Formula, Space group, System, Method, Remark, Result, measured
chromium germanide CrGe2, P6_222, -, optB88-vdW+SOC, doubtful: the gap is so narrow that the bands may be inverted, direction-averaged hole mass mh (harmonic mean) 1.192 m_e, -
InAl5As4Bi2, P3m1, on the lattice of InAl5As4Sb2, r2SCAN meta-GGA, -, incompressibility 66 GPa, -
nickeline (NiAs), P63/mmc, -, rSCAN, -, electronic density of states near the Fermi level (within about 0.2 eV) 0.486 states/eV per atom; average electron speed at the Fermi level 6.061 10⁵ m/s, -
Mo-Ru-Ni compound MoRu2Ni, P4/mmm, -, r2SCAN meta-GGA, -, c13 242.2 GPa; c33 417.6 GPa; c44 191.7 GPa; polycrystalline Poisson's ratio ν (Hill average) 0.282; longitudinal sound velocity vl (polycrystalline) 6.683 km s⁻¹; transverse wave speed cT in a polycrystalline solid 3.684 km s⁻¹, -
Ba3 S1 Se2, P-3m1, -1% (11-20) biaxial strain, PBEsol0, -, theoretical bandgap 3.40 eV, -
magnesium cadmium zinc sulfide MgCdZnS3, P6_3mc, -, GLLB-SC, -, effective mass of electrons 0.22 m_e, -
Ti-Pd-Ni-Al compound Ti2PdNi3Al2, P3m1, -, PET-OMat-S (machine-learned potential), -, shear modulus (VRH average) 52.01 GPa; Hill Young's modulus EH 139.8 GPa; c11 238.2 GPa; c12 112.4 GPa; c13 98.50 GPa; c33 245.3 GPa, -
C2As2F12N2Te4, P21/c, -, rVV10, -, theoretical bandgap 1.38 eV, -
C12H30I4N2, C2/m, at 3 gigapascals, DFT (PBEsol), doubtful: the cell isn't fully relaxed; without LO-TO splitting, highest-frequency Γ mode without LO–TO splitting 3088 cm-1, C12H30I4N2 (C2/m) at ambient pressure: highest zone-centre phonon = 3011 cm⁻¹ (ATR infrared)
Bi1 Fe1 O6 Sr1 Zr1, R3, -, optB88-vdW+U, not the ground state, theoretical bandgap 2.18 eV, -
MgYNO, Pca21, -, DFT (PBEsol), -, lowest optical phonon frequency at Γ (imaginary shown as negative) 127.9 cm-1, -
niobium telluride NbTe2, P6_3/mmc, +2% (0001) biaxial strain, r²SCAN+D3(BJ), -, unit-cell parameter a 3.767 Å; lattice constant c 26.48 Å; crystallographic density Dx 7.107 g/cm³; average nearest-neighbor distance ⟨dNN⟩ 2.808 Å; shortest bond length from Te to its first coordination sphere 2.805 Å; maximum distance from Te to its first-shell neighbors 2.811 Å, unstrained NbTe2 (hexagonal): density = 7.6 g/cm³ (298 K)